* Tl₄Y₃Li (No. 166): DFT-r2SCAN volume 25.9 Å³/atom
* SrPd2Zn3 (Cmcm): DFT-r2SCAN volume 19.0 Å³/atom
* NaMnCrF6 (P321): r²SCAN+U volume 12.9 Å³/atom [experiment: volume 12.98 Å³/atom (diffraction)]
* Zn₂CdNaF₇ (No. 74): DFT-r2SCAN volume 12.4 Å³/atom